Crystal; Symmetry; System; Functional; Remark; Top optical phonon [cm-1]; measured
tetragonal Cs2SeF2Cl4; I4/mmm; uniaxial [110] strain of +1.5%; PET-MAD-S 1.6 (machine-learned potential); without LO-TO splitting; 434; -
cubic antiperovskite Ca3GeO; Pm-3m; -; PBEsol; without LO-TO splitting; 343; -
monoclinic HfZrTi2Si2; Cm; -; PET-MAD-S 1.6 (machine-learned potential); without LO-TO splitting; 368; -
In4PSb3; R3m; -3% biaxial strain in the (0001) plane; r²SCAN; without LO-TO splitting; 304; -
tetragonal MgAg2SnSe4; P-42m; fixed MgAg2SnS4 cell; r²SCAN; without LO-TO splitting; 359; -
trigonal Ta2Si; P-3m1; -; PBEsol; without LO-TO splitting; 423; -
tetragonal LiO; P4_2/mnm; pressure: 10 GPa; PBEsol; without LO-TO splitting; 893; LiO (P63/mmc) at ambient pressure: highest zone-centre phonon 790 cm⁻¹ (powder, Raman)
tetragonal KBaSb; P4/nmm; -; PET-OMat-S (machine-learned potential); without LO-TO splitting; 119; -
rhombohedral Sn4Se3Te; R-3m; -; r²SCAN; without LO-TO splitting; 152; -
cubic VPd3; Pm-3m; -; PBEsol; without LO-TO splitting; 222; -
tetragonal CdPt5P; P4/mmm; -; PET-OMat-S (machine-learned potential); without LO-TO splitting; 306; -
rhombohedral Sc2SeTe2; R-3m; under +0.75% shear between [1-100] and [11-20]; rVV10; without LO-TO splitting; 252; -
cubic CdMnCr4Se8; F-43m; fixed MgMnCr4Se8 cell; PBEsol; without LO-TO splitting; 299; -
orthorhombic InGaAl2Sb4; Amm2; -; PET-OMAD-S (machine-learned potential); without LO-TO splitting; 314; -
tetragonal In4As2PSb; I-4; under biaxial strain of +2% in the (001) plane; GFN1-xTB (tight binding); without LO-TO splitting; 313; -
monoclinic Sc6Sn2SiTe3; C2/m; pressure: 1 GPa; r²SCAN; without LO-TO splitting; 300; -
hexagonal BI3; P6_3/m; pressure: 2 GPa; PET-OMat-S+D3(BJ) (machine-learned potential); without LO-TO splitting; 689; -
orthorhombic La2Sc3P4As; Imm2; under biaxial strain of +2.4% in the (010) plane; PBEsol; without LO-TO splitting; 327; -
hexagonal GeO; P6_3mc; -; rVV10; without LO-TO splitting; 575; -
tetragonal Rh3Sb; I4/mmm; -; PBEsol; without LO-TO splitting; 219; -
ε1-Cu3Ge; -; (001) in-plane biaxial strain of +1.5%, no out-of-plane cell relaxation; PET-OMat-S (machine-learned potential); without LO-TO splitting; 213; -
monoclinic CsRbH2S2; Pm; -; PET-OMat-S (machine-learned potential); without LO-TO splitting; 2599; -
Zr3CuZn2; P4/mmm; -; MACE-MPA-0 (machine-learned potential); without LO-TO splitting; 171; -
monoclinic Sc3Se2S2; C2/m; -; HSE06; without LO-TO splitting; 322; -
SrCa2NP; P4/mmm; -; PBEsol; without LO-TO splitting; 348; -
trigonal MgHg2Zn3S6; P3m1; -; r²SCAN; without LO-TO splitting; 388; -
rhombohedral SnHfO3; R3m; under biaxial strain of -4.5% in the (0001) plane; LDA; without LO-TO splitting; 694; -
Y2Se3; C2/m; +3% biaxial strain in the (001) plane, other dimensions held; PET-OMat-S (machine-learned potential); without LO-TO splitting; 204; -
cubic NaK3TiS4; P-43m; -; PBEsol; without LO-TO splitting; 401; -
trigonal In4Al2PBi5; P3m1; fixed In4Al2PSb5 cell; PET-OMAD-S (machine-learned potential); without LO-TO splitting; 305; -
rhombohedral KNbS3; R-3; -; PBEsol; without LO-TO splitting; 398; -
tetragonal Ba2Zn2OSe2F2; I4/mmm; -; r²SCAN; without LO-TO splitting; 339; -